Computed values

kagome Fe3Sn2 [R-3m] by HSE06 -> magnetic moment 1.69 μB/atom [observed: net moment 1.18 μB/atom (roughly, at 5 K)]
Bi6Cu3S10I [Pnma], on the r2SCAN structure by TASK -> calculated band gap 1.12 eV
magnetite (Fe3O4) by PBE+D3 (remark: D3 may have made this false) -> bulk modulus 175 GPa [observed: bulk modulus 187 GPa (magnetite, spinel, 298 K, isothermal, K' fixed at 4, high-pressure X-ray diffraction)]
seligmannite PbCuAsS3 by LDA -> formation energy -0.33 eV/atom
Nb2CAs MAX phase by r²SCAN+rVV10 -> lattice constant a 3.334 Å, lattice constant c 11.866 Å [observed: a = 3.322, c = 11.911 Å (293 K, powder XRD)]
Magnéli phase V4O7 by PBE+U -> volume 10.5 Å³/atom [observed: volume 10.04 Å³/atom (diffraction)]
chalcopyrite CuInSe2 by PBEsol -> longitudinal speed of sound 4.01 km/s, transverse speed of sound 1.98 km/s, Debye temperature 227 K [observed: longitudinal speed of sound 3.77 km/s (diamond-like, literature experiment), transverse speed of sound 2.1 km/s (diamond-like, literature experiment), Debye temperature 222 K (limit T to 0 K)]
CuMnO2 [C2/m] by RPBE (remark: in its own antiferromagnetic order) -> magnetic moment 0.00 μB/atom